Within MACE-MPA-0 (machine-learned potential), TiNbVW (space group F4̄3m) (at 4.5 gigapascals) is found to have a cell volume per atom of 15.6 Å³/atom. Within PET-OMAD-S (machine-learned potential), PbCd5Te6 (space group R3) is found to have a cell volume per atom of 36.0 Å³/atom. WMoIrCo (space group Pmmm) (-1.2% (001) biaxial strain) was studied in r2SCAN+SOC, where its cell volume per atom equals 13.7 Å³/atom. Within DFT-r2SCAN, CaV₂O₆ (space group C2/m) is found to have a cell volume per atom of 14.2 Å³/atom. Within mBEEF, Ti₄WRu₃ (space group P4/mmm) is found to have a cell volume per atom of 14.6 Å³/atom. ScCu₂ (space group P6/mmm) was studied in DFT (LDA), where its cell volume per atom equals 14.4 Å³/atom. AsSb3Se4Te2 (space group Pm) was studied in r2SCAN+D3(BJ), where its cell volume per atom equals 28.2 Å³/atom. Within mBEEF, ordered CdS₀.₈Se₀.₂ (space group R3m) is found to have a cell volume per atom of 26.5 Å³/atom. Within r2SCAN-L, VGaCo2 (space group P4/mmm) is found to have a cell volume per atom of 11.8 Å³/atom. When VGaCo2 (Fm-3m) is measured, the volume is 12.08 Å³/atom (diffraction). Within DFT-PBEsol, CsSrTlI₆ (space group P312) is found to have a cell volume per atom of 51.8 Å³/atom. Within PET-OMAD-S+D3(BJ) (machine-learned potential), CuAuC₈N₆ (space group Cm) (remark: doubtful: it relaxed to a cell whose proportions differ from the given one's by over 8%) is found to have a cell volume per atom of 13.9 Å³/atom. Within MACE-MPA-0 (machine-learned potential), chalcopyrite CuAlSe₂ is found to have a cell volume per atom of 22.3 Å³/atom. When it is measured, the volume is 21.54 Å³/atom (diffraction). Within DFT-PBEsol, VRh (space group P2/m) is found to have a cell volume per atom of 13.2 Å³/atom. In experiments on VRh (P4/mmm), the volume is 13.58 Å³/atom (diffraction). ordered Si₀.₅Ge₀.₁Sn₀.₄ (space group R3m) was studied in DFT-r2SCAN, where its cell volume per atom equals 26.0 Å³/atom. La₄N₂Se₃ (space group C2/c) was studied in PET-OMAD-S (machine-learned potential), where its cell volume per atom equals 24.9 Å³/atom. φ-AgIn₂ (space group I4/mcm) (-3% (001) biaxial strain) was studied in DFT-PBEsol, where its cell volume per atom equals 21.2 Å³/atom. In experiments on unstrained AgIn2 (I4/mcm), the volume is 22.17 Å³/atom (diffraction). Within OFR2, YAuLi (space group Cm) is found to have a cell volume per atom of 20.1 Å³/atom. Within rev-vdW-DF2, h-BN (space group P63/mmc) is found to have a cell volume per atom of 8.9 Å³/atom. In the lab, it shows a volume of 9.04 Å³/atom (diffraction). Si₇C (space group P4̄m2) (-2.4% (110) biaxial strain) was studied in DFT-r2SCAN, where its cell volume per atom equals 16.8 Å³/atom. Within r2SCAN+D3(BJ), 2H-WS₂ (space group P6₃/mmc) is found to have a cell volume per atom of 18.0 Å³/atom. Measurements on it find a volume of 17.68 Å³/atom (diffraction). LiBaSb (space group P6₃/mmc) was studied in MN15, where its cell volume per atom equals 31.7 Å³/atom. In experiments on it, the volume is 31.22 Å³/atom (293 K, diffraction). CsAgC₂ (space group P4₂/mmc) was studied in DFT-PBEsol, where its cell volume per atom equals 29.4 Å³/atom. Ba₂SeF₂ (space group I4/mmm) was studied in ωB97X, where its cell volume per atom equals 25.0 Å³/atom. CdSnBiSb (space group I2₁2₁2₁) was studied in PET-OMAD-S (machine-learned potential), where its cell volume per atom equals 35.6 Å³/atom. Within SOGGA, orthorhombic FeB₄ is found to have a cell volume per atom of 7.0 Å³/atom. In the lab, it shows a volume of 7.28 Å³/atom (diffraction). TiAsPS6 (space group R3) was studied in r2SCAN+D3(BJ)-ATM, where its cell volume per atom equals 22.9 Å³/atom. Tl₂PdHgI₆ (space group C2/m) was studied in DFT-r2SCAN, where its cell volume per atom equals 40.7 Å³/atom. Within DFT-r2SCAN, MgHfO3 (space group R-3) is found to have a cell volume per atom of 11.5 Å³/atom. Within DFT-r2SCAN, ordered Cd₀.₅Zn₀.₅O (space group I4̄2d) is found to have a cell volume per atom of 13.8 Å³/atom. Within DFT-r2SCAN, Ca₂Hg₂SiGe (space group P6̄m2) is found to have a cell volume per atom of 24.0 Å³/atom. Within DFT (LDA), Rb₂SeCl₆ (space group Fm3̄m) is found to have a cell volume per atom of 25.0 Å³/atom. In the lab, Rb2SeCl6 (Fm-3m) shows a volume of 27.59 Å³/atom (diffraction). Mg₂NbPd₃ (space group P4/mmm) (+2% (100) biaxial strain) was studied in DFT-r2SCAN, where its cell volume per atom equals 16.2 Å³/atom.